YAlO₃ in No. 161, on the lattice of BiAlO3
functional: LDA
calculated band gap: 5.0 eV

CuIn₄AlSe₈ in No. 111
functional: MGGAC
calculated band gap: 1.0 eV

Ga₂AlP₃ in No. 156, +1% biaxial strain in the (0001) plane
functional: PBEsol
calculated band gap: 1.4 eV

K₂HfCl₄Br₂ in No. 87, on the lattice of Rb2HfCl4Br2
functional: PBEsol
calculated band gap: 3.7 eV

SiTe in No. 36, -2% biaxial strain in the (010) plane
functional: GW (G₀W₀@r2SCAN)
calculated band gap: 1.1 eV
observed: unstrained SiTe (amorphous): optical gap = 1.24 eV (mobility edge to mobility edge transition, pump-probe reflectivity)

Cd3Zn2Se3STe in Cm, +2% uniaxial strain along [010]
functional: HSE12s
calculated band gap: 1.5 eV

ZnAlSbTe in R3m, +2% uniaxial strain along [1-100]
functional: HSE06
calculated band gap: 1.9 eV

Na₇TaO₆ in No. 146
functional: GW (G₀W₀@r2SCAN)
calculated band gap: 4.9 eV

ZrSn₂O₆ in No. 162
functional: vdW-DF3-opt1
calculated band gap: 3.0 eV

ScOBr in No. 74
functional: rVV10
calculated band gap: 3.3 eV

TiP₄ in No. 12
functional: vdW-DF3-opt1
calculated band gap: 0.0 eV

CaAlF₆ in No. 225, +1.5% uniaxial strain along [111], other dimensions held
functional: HSE06
calculated band gap: 0.0 eV

KRb₂VO₄ in No. 121, at 2.5 GPa
functional: HSE06
calculated band gap: 5.3 eV

2H-WSe₂, +4.5% shear strain between [11-20] and [0001]
functional: r2SCAN+rVV10
calculated band gap: 1.1 eV
observed: unstrained WSe2 (2H, P63/mmc): band gap = 1.2 eV

zinc-blende ZnS in F-43m, +4.5% shear strain between [110] and [001]
functional: mBJ
calculated band gap: 3.6 eV
observed: unstrained ZnS (sphalerite, F-43m): band gap = 3.6 eV

Ti₄ZnInN₂ in No. 187, -3% uniaxial strain along [1-100], other dimensions held
functional: PBEsol
calculated band gap: 0.0 eV

MgLaPt₂P₂ in No. 164
functional: HSEsol
calculated band gap: 0.0 eV

MnFeInGa in Pmmm
functional: LDA
calculated band gap: 0.0 eV

ZrGeO₄ in No. 141
functional: DD-r2SCANH
calculated band gap: 7.4 eV

Mg₂ZnTe₃ in No. 193
functional: TASK
calculated band gap: 2.5 eV

Mg₂Rh in No. 140
functional: HSE06
calculated band gap: 0.0 eV

Rb₂SrCd₂S₄ in No. 12, +1% biaxial strain in the (001) plane
functional: DD-RSH-CAM
calculated band gap: 3.6 eV

Ti₃Ru₂Zn in No. 123
functional: HSE06
calculated band gap: 0.0 eV

W₂IrRh in No. 65
functional: HSE12s
calculated band gap: 0.0 eV